trigonal WNbCN [No. 156], at 12 GPa
functional: PBEsol
average volume per atom: 10 Å3/atom

tetragonal Rh5Ni3 intermetallic [No. 119]
functional: MACE-MPA-0 (machine-learned potential)
average volume per atom: 13 Å3/atom

monoclinic C7H4F2Se [No. 11]
functional: r2SCAN+D3(BJ)
average volume per atom: 13 Å3/atom

orthorhombic NbRu4Al3 intermetallic [No. 65], +0.8% (100) biaxial strain
functional: PBEsol
average volume per atom: 14 Å3/atom

orthorhombic Pt3Pd2In intermetallic [No. 70]
functional: r2SCAN
average volume per atom: 16 Å3/atom

trigonal Al6N2P3As [No. 156]
functional: LDA
average volume per atom: 17 Å3/atom

InScGe2O7 [C2], C2 order with 100% unlike pairs
functional: r2SCAN
average volume per atom: 13 Å3/atom

Ti9Al3CN2 [P-3m1]
functional: r2SCAN
average volume per atom: 14 Å3/atom

orthorhombic CdAg2SiSe2Te2 [No. 42], +2% (001) biaxial strain
functional: PET-OMAD-S (machine-learned potential)
average volume per atom: 28 Å3/atom

monoclinic Sn6Pb2Se7S [No. 8], +2% (010) biaxial strain
functional: rev-vdW-DF2
average volume per atom: 28 Å3/atom

tetragonal V5W3Pd4 intermetallic [No. 107], ordered, space group I4mm, 50% unlike pairs
functional: PBEsol
average volume per atom: 14 Å3/atom

tetragonal uranium cobalt phosphide (UCoP2) [No. 129], [001] axis strained uniaxially by +2%
functional: PET-OMat-S (machine-learned potential)
average volume per atom: 16 Å3/atom

cubic uranium germanide (UGe3) [No. 221]
functional: CHGNet 0.3.0 (machine-learned potential)
average volume per atom: 19 Å3/atom
experimental value: volume 18.60 Å³/atom (diffraction)

NiCo3 [P4/mmm]
functional: PBEsol
average volume per atom: 11 Å3/atom

monoclinic strontium molybdenum oxide (Sr3MoO6) [No. 14], at 4 GPa
functional: r2SCAN
average volume per atom: 14 Å3/atom

orthorhombic TaTiMn intermetallic [No. 74]
functional: PBEsol
average volume per atom: 15 Å3/atom

tetragonal yttrium niobium vanadium oxide (Y2NbVO8) [No. 119], -0.5% (110) biaxial strain
functional: PET-OMAD-S (machine-learned potential)
average volume per atom: 14 Å3/atom

VCo3 [I4/mmm]
functional: r2SCAN
remark: doubtful
average volume per atom: 11 Å3/atom
experimental value: VCo3 (P6/mmm): volume 11.21 Å³/atom (diffraction)

tetragonal AgRb5O2Te [No. 123]
functional: MACE-MPA-0 (machine-learned potential)
average volume per atom: 35 Å3/atom

orthorhombic vanadium chromium carbide (V2CrC2) [No. 36]
functional: r2SCAN
average volume per atom: 9 Å3/atom

trigonal indium silver cobalt antimonide (In3Ag2Co2Sb3) [No. 156], at 2 GPa
functional: vdW-DF2
average volume per atom: 25 Å3/atom

V2Pt6B [Fm-3m]
functional: r2SCAN
average volume per atom: 15 Å3/atom

orthorhombic Sr3GeO [No. 62], +1.5% (001) biaxial strain
functional: CHGNet 0.3.0+D3(BJ) (machine-learned potential)
average volume per atom: 26 Å3/atom
experimental value: unstrained Sr3GeO (Pnma): volume 25.73 Å³/atom (diffraction)

monoclinic rubidium potassium silver carbide (RbK2Ag3C6) [No. 12]
functional: HSE06
average volume per atom: 26 Å3/atom